Simulation summary

Within GGA-PBEsol, Ga4P2NAs [Ima2, no. 46] is found to have a mixing enthalpy with respect to Amm2 Ga4P3As and Amm2 Ga4N3As of 69.02 meV per atom.
Within GGA-PBE, a neutral vacancy on the oxygen sublattice (next to 1 Mo) in ordered Mo0.5W0.5O3 [P4mm, no. 99] (32-atom supercell) (remark: doubtful) is found to have a total magnetic moment per cell of 0.444 μB and a maximum site-projected spin moment of 0.162 μB.
Within GGA-PBE, ordered Hf0.5Zr0.5O2 [P21, no. 4] is found to have an average electron effective mass of 1.50 m_0.
ordered In0.75Ga0.25P(010) [Cm, no. 8] (6.1 Å thick film) was studied in r2SCAN meta-GGA, where its calculated smallest direct gap equals 1.511 eV. Experiment gives In0.75Ga0.25P (P63mc) a band gap of 1.6 eV (nanostructure, 10 K, photoluminescence assigned to band-to-band emission).
Within HSE06@PBE, substitutional tin on the germanium site in a sheet of MgGeBr6 (1 out of 4) is found to have an electron affinity of 5.4 eV.
Within GGA-PBE, FeB-type TiSi(001) [Pnma, no. 62] (7.4 Å thick film) is found to have a N(E) within ~0.2 eV of E_F of 1.047 states/eV per atom.
Within r2SCAN meta-GGA, a 2D sheet of TaSe2 (remark: doubtful) is found to have a N(E) within ~0.4 eV of E_F of 0.627 states/eV per atom.
Substitutional nitrogen on the arsenic site (site 1 of 5) in ordered In0.8Ga0.2As [Cm, no. 8] (1 out of 15) was studied in r2SCAN meta-GGA, where its cell parameter a equals 7.279 angstrom, its b-axis lattice constant equals 4.207 angstrom, its c equals 17.36 angstrom, its ⟨d⟩ from the doped site to its 4 NNs equals 2.237 angstrom and its volumetric strain based on volume per atom equals -3.809 %.
Within GGA-PBEsol, Hf2CSi [Pmn21, no. 31] is found to have a N(E) within ~0.2 eV of E_F of 0.446 states/eV per atom.
A 2D sheet of SnSSe [P21/m, no. 11] (2 ML) was studied in HSE06@PBE, where its calculated electronic band gap equals 1.4 eV. As measured, SnSSe (alloy, P-3m1) has a band gap of 1.59 eV (nanostructure, diffuse reflectance).
Within GGA-PBE, a 2D sheet of ordered W0.5Mo0.5O2 [Cm, no. 8] (layer number N = 1) is found to have an electron affinity of 5.4 eV.
tetragonal CsO2 was studied in GGA-PBEsol, where its atomic volume equals 22 Å³/atom. When it is measured, the volume is 24.55 Å³/atom (diffraction).
Within GGA-PBE, Pb substituting for Ga (site 3 of 6) in Ga6P5As [Pm] (1 in 12) is found to have a cell parameter a of 6.895 angstrom, a b-axis lattice constant of 3.974 angstrom, a c of 9.714 angstrom, a ⟨d⟩ from the doped site to its 4 NNs of 2.664 angstrom and a volumetric strain based on volume per atom of 4.168 %.
Cd4Mg4Se3Te5 [Pm] was studied in GLLB-SC, where its average electron effective mass equals 0.18 m_0.
V3IrO8 [P2/m, no. 10] was studied in BLYP, where its magnetization M equals 0.2 μ_B/atom.
Within DFT-LDA, the (001) surface of WMo2Si6 [C222] (19.9 Å film) (remark: doubtful: it includes the strain energy of another functional's geometry) is found to have a surface energy per unit area of 2.3 J m-2.